CaHgPb (P63/mmc): calculated and measured properties

### Volume
| source | value | notes |
|---|---|---|
| r²SCAN+rVV10 | 27.51 Å³/atom | calculated |
| DFT (r2SCAN) | 28.49 Å³/atom | calculated |
| DFT (PBEsol) | 26.82 Å³/atom | calculated |
| experiment | 25.62 Å³/atom | diffraction |